Simulation summary

With PBEsol, we obtain for the copper indium gallium oxide Cu2InGaO4 in P-3m1 (-2.4% [1-100] uniaxial strain) (remark: without LO-TO splitting) a highest-frequency Γ mode without LO–TO splitting of 727 cm^-1.
Calculations on the niobium aluminum nitride NbAlN2 in P-3m1 ((0001) biaxial strain, ε = +2.4%) with r2SCAN (remark: without LO-TO splitting) yield a highest-frequency Γ mode without LO–TO splitting of 684 cm^-1.
Calculations on the yttrium scandium indium arsenide YSc2InAs4 in I4/mmm with PET-MAD-S 1.6 (machine-learned potential) (remark: without LO-TO splitting) yield a highest-frequency Γ mode without LO–TO splitting of 232 cm^-1.
Calculations on an atomically thin sheet of molybdenum rhenium sulfide MoReS4 (biaxially strained in plane by +3%) with PET-OMAD-S (machine-learned potential) (remark: without LO-TO splitting) yield a highest-frequency Γ mode without LO–TO splitting of 404 cm^-1.
Calculations on FeTeS in Pmn21 (+2.25% [001]/[100] shear strain) with PET-OMat-S+D3(BJ) (machine-learned potential) (remark: without LO-TO splitting) yield a highest-frequency Γ mode without LO–TO splitting of 355 cm^-1.
Calculations on CoAu2CuSn4 in P2/m with SevenNet-l3i5 (machine-learned potential) (remark: without LO-TO splitting) yield a highest-frequency Γ mode without LO–TO splitting of 181 cm^-1.
In experiments on ZnO (P63mc), the highest zone-centre phonon is 551.7 cm⁻¹ (single crystal, 10 K, inelastic neutron scattering). With r2SCAN, we obtain for the zinc oxide ZnO in F-43m (remark: without LO-TO splitting) a highest-frequency Γ mode without LO–TO splitting of 383 cm^-1.
Calculations on Ba2NbTiO6 in P4/mmm with PBEsol (remark: without LO-TO splitting) yield a highest-frequency Γ mode without LO–TO splitting of 670 cm^-1.
Experimentally, unstrained SiC (3-layer polytype, F-43m) has a highest zone-centre phonon of 795 cm⁻¹ (Raman). Calculations on rock-salt SiC in Fm-3m (+3.6% [111] uniaxial strain) with PET-OMat-S (machine-learned potential) (remark: without LO-TO splitting) yield a highest-frequency Γ mode without LO–TO splitting of 352 cm^-1.
Calculations on rock-salt TiC in Fm-3m with PBE (remark: without LO-TO splitting) yield a highest-frequency Γ mode without LO–TO splitting of 515 cm^-1.
Calculations on MgZnSSe in P3m1 with PBEsol (remark: without LO-TO splitting) yield a highest-frequency Γ mode without LO–TO splitting of 346 cm^-1.
Calculations on the thorium osmium silicide ThOs2Si2 in I4/mmm (-1.5% [001] uniaxial strain) with PBEsol (remark: without LO-TO splitting) yield a highest-frequency Γ mode without LO–TO splitting of 422 cm^-1.
Experimentally, unstrained AlSb (F-43m) has a highest zone-centre phonon of 319 cm⁻¹ (infrared reststrahlen reflectivity). Calculations on zinc-blende AlSb (-0.8% [110] uniaxial strain) with PBE+D3(BJ) (remark: without LO-TO splitting) yield a highest-frequency Γ mode without LO–TO splitting of 319 cm^-1.
With LDA, we obtain for SnGe2SiO8 in C2/m (remark: without LO-TO splitting) a highest-frequency Γ mode without LO–TO splitting of 839 cm^-1.
Calculations on the zirconium hafnium oxide Zr3HfO8 in P-4m2 ((001) biaxial strain, ε = +1.5%) with MACE-MPA-0 (machine-learned potential) (remark: without LO-TO splitting) yield a highest-frequency Γ mode without LO–TO splitting of 644 cm^-1.
Calculations on HfGe2SiO8 in C2/m with LDA (remark: without LO-TO splitting) yield a highest-frequency Γ mode without LO–TO splitting of 844 cm^-1.
Calculations on GeBi2S2Te2 in I-4m2 with PET-MAD-S 1.6 (machine-learned potential) (remark: without LO-TO splitting) yield a highest-frequency Γ mode without LO–TO splitting of 218 cm^-1.
With PET-MAD-S 1.6 (machine-learned potential), we obtain for GaHfN2F in P-6m2 (remark: without LO-TO splitting) a highest-frequency Γ mode without LO–TO splitting of 859 cm^-1.
With PBE, we obtain for LaTiO2S in P4/mmm (remark: without LO-TO splitting) a highest-frequency Γ mode without LO–TO splitting of 437 cm^-1.
Calculations on CuGaI4 in P2/m with MACE-MPA-0+D3(BJ) (machine-learned potential) (remark: without LO-TO splitting) yield a highest-frequency Γ mode without LO–TO splitting of 176 cm^-1.
With PBE, we obtain for the magnesium tin zinc oxide MgSnZn2O4 in P3m1 (remark: without LO-TO splitting) a highest-frequency Γ mode without LO–TO splitting of 528 cm^-1.
With PBE, we obtain for Li3NO4 in Pnma (remark: without LO-TO splitting) a highest-frequency Γ mode without LO–TO splitting of 1025 cm^-1.
Calculations on intermetallic Zr3Mn in P4/mmm with PET-OMat-S (machine-learned potential) (remark: without LO-TO splitting) yield a highest-frequency Γ mode without LO–TO splitting of 200 cm^-1.
Calculations on SrHfO2F2 in R3m with SevenNet-l3i5 (machine-learned potential) (remark: without LO-TO splitting) yield a highest-frequency Γ mode without LO–TO splitting of 671 cm^-1.
Calculations on an atomically thin sheet of Ga2SeS with PBEsol (remark: without LO-TO splitting) yield a highest-frequency Γ mode without LO–TO splitting of 338 cm^-1.
In experiments on GaSb (F-43m), the highest zone-centre phonon is 226 cm⁻¹ (by Raman scattering, on a bulk sample). With PBEsol, we obtain for zinc-blende GaSb in F-43m (+1.6% [001] uniaxial strain) (remark: without LO-TO splitting) a highest-frequency Γ mode without LO–TO splitting of 220 cm^-1.
With GFN1-xTB (tight binding), we obtain for ZrSi5N8 in R-3m (remark: without LO-TO splitting) a highest-frequency Γ mode without LO–TO splitting of 757 cm^-1.
Calculations on InSc2N3 in Immm (on the lattice of YSc2N3) with PBE (remark: without LO-TO splitting) yield a highest-frequency Γ mode without LO–TO splitting of 500 cm^-1.
With PET-OMat-S (machine-learned potential), we obtain for intermetallic LaMnAg2 in P4/mmm (remark: without LO-TO splitting) a highest-frequency Γ mode without LO–TO splitting of 155 cm^-1.
With PBEsol, we obtain for Zr2CN in P4/mmm ((100) biaxial strain, ε = +3%) (remark: without LO-TO splitting) a highest-frequency Γ mode without LO–TO splitting of 510 cm^-1.
Calculations on BiCuSeO in P4/nmm (under an applied pressure of 16 GPa) with PET-OMat-S+D3(BJ) (machine-learned potential) (remark: without LO-TO splitting) yield a highest-frequency Γ mode without LO–TO splitting of 495 cm^-1.
Calculations on the yttrium lutetium aluminum carbide YLuAl4C4 in P4/m with PET-MAD-S 1.6 (machine-learned potential) (remark: without LO-TO splitting) yield a highest-frequency Γ mode without LO–TO splitting of 1066 cm^-1.